Calculated properties

compound; symmetry; case; method; volume in PBEsol [Å³ per atom]; formation energy in PBEsol [eV per atom]; experiment
ZrGa2; Cmmm; compare: structure; DFT (PBEsol); 17.30; -0.628; volume 17.69 Å³/atom (diffraction)
CsCl-type PdCa; No. 221; compare: structure; DFT (PBEsol); 20.85; -0.616; -
cubic Ni₃Hf₃Sb₄; No. 220; compare: mixture; DFT (PBEsol); 18.11; -0.627; -
tetragonal Cu₂SrO₂; No. 141; compare: mixture; DFT (PBEsol); 14.29; -1.399; -
tetragonal PdLiH; No. 123; compare: mixture; DFT (PBEsol); 9.74; -0.424; -
L21 InCu₂Lu; -; compare: mixture; DFT (PBEsol); 16.75; -0.324; volume 17.24 Å³/atom (diffraction)
trigonal Y₅CaAs₄; No. 164; compare: mixture; DFT (PBEsol); 27.19; -1.233; -
orthorhombic CoScSi₂; No. 63; compare: mixture; DFT (PBEsol); 14.55; -0.778; -
hexagonal Be₂Zr; No. 191; compare: mixture; DFT (PBEsol); 13.33; -0.158; -
rhombohedral AlMg₃N₃; No. 160; compare: mixture; DFT (PBEsol); 11.85; -0.930; -
CuGe2P2; I41/amd; compare: mixture; DFT (PBEsol); 19.17; -0.045; -
S-phase Al₂CuMg; -; compare: elements; DFT (PBEsol); 16.17; -0.183; volume 16.55 Å³/atom (diffraction), formation enthalpy -63.3 kJ/mol